Computed values

crystal, space group, case, functional, remark, result, experiment
Sr6Ca3La5, #6, -, WC, -, density of states within about 0.4 eV of the Fermi level 1.494 states/eV per atom; energy of mixing from Sr3Ca4 and Sr3La4 in the R3m structure 44.33 meV/atom, -
HfTaCN, #160, -, r²SCAN, -, density of states within about 0.4 eV of the Fermi level 0.272 states/eV per atom, -
PdTeSe, P3m1, "I substituting for Se, 1 in 9", r2SCAN+rVV10, -, density of states within about 0.4 eV of the Fermi level 0.421 states/eV per atom, -
TaGeC2, P63mc, "(10-10) surface, 8.4 Å film", LDA, -, mean distance to the nearest neighbour 1.961 Å; distance between the film's outermost nuclei 7.082 Å; shortest distance between two atoms 1.884 Å, -
TiSnS4, #10, "2D sheet, 2-layer", PBE+D3(BJ), -, mean distance to the nearest neighbour 2.465 Å; height between the outermost atoms 8.606 Å; mean spacing of the layers 5.678 Å, -
AlBP2, P-4m2, -, LDA, doubtful: the cell and its end members may not have kept one structure, energy of mixing from BP and AlP in the F-43m structure 261.1 meV/atom, -
ordered Zr0.5Ti0.5O2, -, "slab model of the (001) surface, ~8 Å slab cut parallel to {001} of the tetragonal parent structure, with S occupying the outermost O sites", PBEsol, -, calculated band gap 1.3 eV, -
Ag3Sb (100), #59, slab thickness = 9.6 Å, PBEsol, -, surface energy 0.6 J/m2, -
MnP-type NiSi (100), -, slab thickness = 7.8 Å, PBEsol, -, work function 4.9 eV, NiSi (Pnma): work function = 4.84 eV
CdCl2, #166, "2D sheet, 4-layer", HSE06, -, calculated smallest direct gap 4.835 eV, "bulk CdCl2 (R-3m): band gap = 6.4 eV (single crystal, near-normal-incidence reflectance)"
Pd6Au3In2Bi, #69, -, PBEsol, -, density of states within about 0.4 eV of the Fermi level 0.389 states/eV per atom, -
NbMoS4, #8, "2D sheet, 1 monolayer", PBE+D3(BJ), -, density of states within about 0.2 eV of the Fermi level 0.521 states/eV per atom, -